otavite (CCdO3) | PBEsol | V/N: 11 Å³/atom [experiment: volume 11.39 Å³/atom (diffraction)]
hcp Ag | PBEsol | V/N: 17 Å³/atom [experiment: volume 17.81 Å³/atom (diffraction)]
PdAg2Sn (Fm-3m) | LAK | V/N: 20 Å³/atom
wurtzite BN, at a pressure of 7.5 GPa | GFN1-xTB (tight binding) | V/N: 6 Å³/atom [experiment: BN (F-43m) at ambient pressure: volume 5.91 Å³/atom (diffraction)]
hcp La | optB88-vdW | V/N: 39 Å³/atom [experiment: La (Fm-3m): volume 37.13 Å³/atom (diffraction)]
rutile O2Os, +2% equibiaxial strain in (001) | PET-OMAD-S (machine-learned potential) | V/N: 11 Å³/atom [experiment: unstrained O2Os (P42/mnm): volume 10.75 Å³/atom (diffraction)]
white tin (Sn), +1.6% equibiaxial strain in (001) | GFN1-xTB (tight binding) | V/N: 23 Å³/atom [experiment: unstrained Sn (I41/amd): volume 27.06 Å³/atom (298 K, diffraction)]
AlN | PET-OMAD-S (machine-learned potential) | V/N: 10 Å³/atom [experiment: volume 10.43 Å³/atom (diffraction)]
GaHSiSr (P3m1) | PET-OMat-S (machine-learned potential) | V/N: 19 Å³/atom [experiment: volume 19.00 Å³/atom (diffraction)]
WPt2 (Immm) | LDA | V/N: 15 Å³/atom
cubic F2Sr, -2.4% equibiaxial strain in (001) | PBE | V/N: 17 Å³/atom [experiment: unstrained F2Sr (Fm-3m): volume 16.26 Å³/atom (diffraction)]
zinc blende CdS, at a pressure of 4 GPa | PET-MAD-S 1.6+D3(BJ) (machine-learned potential) | V/N: 24 Å³/atom [experiment: CdS (F-43m) at ambient pressure: volume 24.81 Å³/atom (diffraction)]
cubic CNb, ε_[001] = +0.75%, uniaxial | SevenNet-0 (machine-learned potential) | V/N: 11 Å³/atom [experiment: unstrained CNb (Fm-3m): volume 11.16 Å³/atom (diffraction)]
B2 AlRh, at a pressure of 6 GPa | r²SCAN | V/N: 13 Å³/atom
As2CaRu2 (I4/mmm) | LDA | V/N: 17 Å³/atom
N3Nb2Ti (P-6m2) | PBE | V/N: 11 Å³/atom